We ran GW (G0W0@HSE06) on Ag3KSe4Zr in P-43m, no. 215 and found that its computed smallest direct gap is 3.148 eV.
When unstrained Bi2O3 (β, tetragonal, P-421c) is measured, the band gap is 2.58 eV. When bismite (bismuth oxide) ((001)-plane biaxial strain: -0.8%) is calculated with DFT-r2SCAN, the computed smallest direct gap is 2.957 eV.
When Al5As3InSb3 in P3m1, no. 156 ((11-20)-plane biaxial strain: -1.5%) is calculated with DFT-HSE06, the computed smallest direct gap is 1.036 eV, the energy relative to the unstrained cell is 4.956 meV/atom and the mean in-plane stress, positive in tension is -1.980 GPa.
When CdO6Pt3 in Cmmm, no. 65 (at the lattice parameters of Pt3ZnO6) is calculated with HSEsol, the computed smallest direct gap is 1.328 eV.
Experiment gives unstrained Ga2S3 (α, monoclinic, Cc) an optical gap of 3.44 eV. When alpha′-gallium(III) sulfide in Cc, no. 9 (uniaxial [010] strain of -1.5%, laterally clamped) is calculated with DFT (LDA), the computed smallest direct gap is 1.558 eV.
We ran MGGAC on wurtzite-derived Mg2N3P (+2% biaxial (100) strain at constant perpendicular cell length) and found that its computed smallest direct gap is 5.252 eV.
When CsGeSe3 in P-1 is calculated with DSH, the computed smallest direct gap is 2.976 eV.
When Cu2ZnGeS4 (I-4) is measured, the band gap is 2.11 eV (10 K, optical transmission). When kesterite copper zinc germanium sulfide is calculated with optB88-vdW+U, the computed smallest direct gap is 1.245 eV.
When As2Mg2PSbSi2 in C2, no. 5 is calculated with PBEsol+D3(BJ), the computed smallest direct gap is 0.886 eV.
Experimentally, LiO (P63/mmc) has an optical gap of 3.0 eV (powder, 295 K, UV/Vis diffuse reflectance). When LiO in C2/m is calculated with DFT-HSE06, the computed smallest direct gap is 5.267 eV.
In experiments on SrHfO3 (Pnma), the band gap is 6.1 eV (film, spectroscopic ellipsometry). When tetragonal strontium hafnate in I4/mcm, no. 140 (+3% biaxial (001) strain at constant perpendicular cell length) is calculated with WC, the computed smallest direct gap is 3.925 eV.
We ran GW (G0W0@HSE06) on MgBe2ZnS4 in P-42m (+2% biaxial strain in the (001) plane) and found that its computed smallest direct gap is 4.956 eV.
We ran evGW0@r2SCAN on Bi2WO6 (bismuth tungstate) in Aea2, no. 41 (uniaxial [010] strain of -2.25%, laterally clamped) and found that its computed smallest direct gap is 3.609 eV.
When As2CdMgRb2 in P-4m2, no. 115 is calculated with r2SCANh, the computed smallest direct gap is 1.405 eV.
When Pb3SnSe4 in R-3m is calculated with TASK, the computed smallest direct gap is 1.032 eV.
We ran DFT-HSE06 on Cl6LiNa2Tl in Fm-3m, no. 225 and found that its computed smallest direct gap is 2.984 eV.